hexagonal TaWN2 (P-6m2), -2.25% equibiaxial strain in (10-10); AM05; theoretical band gap 0.00 eV
Cs4SnPBr3 (P-6m2); HSE06; theoretical band gap 0.00 eV
cubic CsSnBr3 (Pm-3m); PBEsol; theoretical band gap 0.26 eV
ilmenite NaBiO3 (R-3); SCAN; theoretical band gap 1.35 eV [observed: band gap 2.53 eV]
cubic AgCuPtSn (F-43m); PBE; theoretical band gap 0.00 eV
hexagonal K2Be2AsSb (P-6m2); HSE06@PBE; theoretical band gap 1.15 eV
trigonal GaAlN2 (P3m1); HSE06@PBE; theoretical band gap 4.22 eV
monoclinic Ca2Br3Cl (Pm), ε_[001] = -1.2%, uniaxial; optB86b-vdW; theoretical band gap 4.51 eV
tetragonal Pt6GeSi (P4/mmm), P = 1.5 GPa; PBEsol; theoretical band gap 0.00 eV
hexagonal TiMoTe4 (P-6m2), [1-100]–[11-20] shear strain: +2.25%; LDA; theoretical band gap 0.00 eV
cubic CoSn (Pm-3m); PBEsol; theoretical band gap 0.00 eV [observed: CoSn (P6/mmm): band gap 0 eV (metallic, no gap)]
monoclinic Sn2Ge3S2Te3 (Cm), ε_[010] = -0.8%, uniaxial; PBE0@PBE; theoretical band gap 1.28 eV
orthorhombic CrVO4 (Cmcm), -1.5% uniaxial strain along [001]; PW91; theoretical band gap 0.78 eV [observed: unstrained CrVO4 (orthorhombic CrVO4-type (phase III), Cmcm): band gap 2.62 eV (powder, 300 K, optical absorption)]
D03 Fe3Ga (Fm-3m); r2SCAN+rVV10; theoretical band gap 0.00 eV
tetragonal Cs2AgAsCl6 (P4/mmm), in the Cs2AgSbCl6 lattice; PBEsol; theoretical band gap 0.00 eV
hexagonal AlBNP (P-6m2), in the AlBNAs lattice; HSE06; theoretical band gap 0.51 eV
PbSrTi2O6 (P4mm); HSE06; theoretical band gap 3.32 eV [observed: Pb0.5Sr0.5TiO3 (alloy): optical gap 3.55 eV (film)]
cubic WIr (Pm-3m), in the WAg lattice; WC; theoretical band gap 0.00 eV
Na3BS3 (C2/c), +1.5% shear strain between [001] and [010]; HSE06@PBE; theoretical band gap 3.67 eV
rhombohedral Li2TaNbO6 (R-3), ε_[0001] = +1.6%, uniaxial; HSE06@PBE; theoretical band gap 4.87 eV
monoclinic SnPb7S2Se6 (Pm); HSE06@PBE; theoretical band gap 0.46 eV
CoNiTi2O6 (R3), +3.6% uniaxial strain along [0001]; HSE03 (remark: not the ground state); theoretical band gap 3.31 eV
monoclinic SbAl3PAs3 (Pm); PBEsol; theoretical band gap 0.00 eV
trigonal Ge2Sb2Te5, ε_[1-100] = -1%, uniaxial; rev-vdW-DF2; theoretical band gap 0.19 eV [observed: unstrained Ge2Sb2Te5 (hexagonal, P-3m1): optical gap 0.5 eV]
Pb6HgZnSe8 (P2/m); WC; theoretical band gap 0.68 eV
rhombohedral MnTiO3 (R3c); HSEsol; theoretical band gap 3.05 eV
Nb3Sn (Pm-3m), -1.5% biaxial strain in the (111) plane, other dimensions held; PBE; theoretical band gap 0.00 eV [observed: unstrained Nb3Sn (phase not stated): band gap 0 eV (a metal, no gap)]
HgIn2Se4 (I-4); PBE; theoretical band gap 0.62 eV [observed: band gap 1.58 eV (experimental column of Table 2)]
rhombohedral Li8HfO6 (R-3), +2.4% equibiaxial strain in (11-20); PBE0@PBE; theoretical band gap 7.83 eV
Ga4PAs3 (P3m1), on the lattice of In4PAs3; HSE06; theoretical band gap 0.00 eV [observed: Ga4PAs3 (alloy, F-43m): band gap 1.72 eV (film, photoluminescence)]
orthorhombic InGaPAs (Pmm2); GW (G₀W₀@PBE); theoretical band gap 0.97 eV
hexagonal BiAlO3 (P63/mmc); PBEsol+D3(BJ); theoretical band gap 1.29 eV